Within MACE-MPA-0 (machine-learned potential), In₆AlP₇ (No. 119) is found to have a C44 of 42.19 GPa, a polycrystalline Poisson's ratio ν (Hill average) of 0.314, a Vickers hardness predicted by an empirical model of 4.604 GPa, a v_L (polycrystal) of 5.118 km s⁻¹, a S-wave velocity of the polycrystalline material of 2.664 km s⁻¹ and a Debye temperature from elastic constants of 300.6 K.

Within r2SCAN, LiNbF3 (P63/mmc) is found to have an enthalpy of formation of -2.21 eV atom⁻¹.

Within rVV10, PbBr₂ (lead bromide) (No. 186) is found to have a theoretical minimum direct energy gap of 2.241 eV. Experiment gives PbBr2 (Pnma) a band gap of 4.1 eV (8 K, two-photon excitation spectroscopy).

Ba₂BiTaO₆ (No. 148) (biaxial ε_∥ = +2%, (0001) plane) was studied in PET-OMAD-S (machine-learned potential), where its strain-induced change in total energy equals 8.623 meV per atom and its mean biaxial stress (tension positive) equals 4.400 GPa.